First-principles data

formula & symmetry & case & functional & remark & result & expt. \\
\hline
Mg3Al2Si3O12 & Ia-3d & - & revPBE & - & bulk elastic modulus 147 GPa & bulk modulus = 169 GPa (pyrope, 300 K) \\
tetradymite-type Sb2Te2Se & R-3m, no. 166 & - & HSE06+D3 & - & calculated smallest valence-to-conduction band separation at the same k-point 0.30 eV & band gap = 0.34 eV (296 K, optical transmission) \\
bcc Fe & Im-3m & - & AM05 & - & volume 11 Å^3/atom & volume = 11.78 Å³/atom (diffraction) \\
β-CdP2 & P43212, no. 96 & - & PBE0 & of the electrons alone, at long wavelengths & optical refractive index 2.82; birefringence magnitude 0.0920 & refractive index = 3.281 (single crystal, at 632.8 nm, along c, 293 K) \\
ceria (CeO2) & - & - & vdW-DF-cx & - & volume 13 Å^3/atom & volume = 13.18 Å³/atom (298 K, diffraction) \\
orthorhombic CaBi2 & Cmcm, no. 63 & - & r2SCAN+rVV10 & - & ΔH_f -0.6 eV atom⁻¹ & - \\
orthorhombic Cd2SiO4 & Fddd, no. 70 & - & r2SCANh & - & G (polycrystalline average) 47.0 GPa; Young's modulus of a randomly oriented polycrystal 126 GPa; isotropic transverse contraction ratio 0.342; second-order elastic constant C11 200 GPa; second-order elastic constant C12 70.0 GPa; second-order elastic constant C13 140 GPa & - \\
α-Na3AlF6 & - & - & revPBE+D3 & - & lattice constant a 5.454 Å; unit-cell parameter b 5.668 Å; c lattice constant 9.544 Å; β angle 124.66 degrees & a = 5.392, b = 5.601, c = 7.756 Å (monoclinic alpha phase, powder, 5 K, P21/n setting, neutron diffraction, on the paper's own axes) \\
Eu2O2(SO4) & C2/c & - & r2SCAN0 & - & spin magnetic moment μ_S on the europium atom 5.90 μB; spin magnetic moment μ_S on the oxygen atom 0.05 μB & - \\
corundum-type Rh2O3 & - & using the r²SCAN-relaxed structure & diffusion Monte Carlo & - & cohesive energy per atom 4.31 eV atom⁻¹ & - \\
skutterudite CoAs3 & Im-3 & - & revPBE & - & G (polycrystalline average) 81.7 GPa; Young's modulus of a randomly oriented polycrystal 196 GPa; isotropic transverse contraction ratio 0.199; second-order elastic constant C11 232 GPa; second-order elastic constant C12 46.4 GPa; second-order elastic constant C13 46.4 GPa & - \\
chalcopyrite CdGeAs2 & I-42d & - & MS2 & - & G (polycrystalline average) 30.8 GPa; Young's modulus of a randomly oriented polycrystal 79.2 GPa; isotropic transverse contraction ratio 0.286; second-order elastic constant C11 92.1 GPa; second-order elastic constant C12 47.5 GPa; second-order elastic constant C13 48.9 GPa & shear modulus = 29.5 GPa, Young's modulus = 74 GPa, Poisson's ratio = 0.315, C11 = 94.5 GPa (tetragonal, single crystal, 298 K), C12 = 59.6 GPa (tetragonal, single crystal, 298 K), C13 = 59.7 GPa (tetragonal, single crystal, 298 K) \\